crystal & space group & system & theory & remark & result & measured \\
\hline
CdZn5STe5 & P3m1 & - & PET-MAD-S 1.6 (machine-learned potential) & - & bulk modulus B$_0$ 48 GPa & - \\
MnTiO$_3$-II & - & - & r2SCAN & - & magnetic moment per atom 0.0 μB per atom & - \\
K$_{10}$N$_3$I & P$\bar{6}$m2 & +2.4% strain applied along the [0001] axis & CHGNet 0.3.0+D3(BJ) (machine-learned potential) & - & strain energy 1.330 meV atom⁻¹; uniaxial tensile stress (negative in compression) 0.484 GPa & - \\
HfSnS$_2$Se$_2$ & - & two-dimensional crystal & PW91 & - & near-Fermi-level density of states (DOS, window half-width ≈ 0.2 eV) 0.130 states/eV per atom & - \\
NbCrRu$_2$N$_4$ & P3m1 & - & PBEsol & - & near-Fermi-level density of states (DOS, window half-width ≈ 0.2 eV) 0.816 states/eV per atom; spin polarization ratio near the Fermi energy 27.64 %; maximum atom-resolved spin moment 1.571 Bohr magnetons & - \\
Zn3Sb2 & Pn-3m & at 1.5 GPa & WC & - & calculated VBM–CBM gap 0.0 eV & - \\
Cu$_2$FeSSe$_2$ & P3m1 & - & HSE06 & - & maximum atom-resolved spin moment 3.129 Bohr magnetons & - \\
MoMn$_3$Ge$_4$ & R3 & - & MACE-MPA-0 (machine-learned potential) & without LO-TO splitting & top zone-centre optical mode 241 1/cm & - \\
PbCdSSe & P3m1 & - & LDA & - & calculated VBM–CBM gap 0.2 eV & - \\
MoSSe & P6$_3$mc & - & LDA & - & direction-averaged hole mass m$_h$ (harmonic mean) 0.804 m0 & - \\
Cu2S & Pn-3m & - & PBE+U & - & atomic volume 20 Å³/atom & Cu2S (P43212): volume 15.02 Å³/atom (diffraction) \\
HfZrTi$_2$O$_8$ & Pm & -1% strain applied along the [001] axis & PBE & - & lattice constant a 6.278 Å; cell length b 3.911 Å; c 9.287 Å; calculated density 3.594 g/cm3; average nearest-neighbor distance 1.897 Å; minimum first-shell coordination distance d$_{min}$ of Hf 1.934 Å & - \\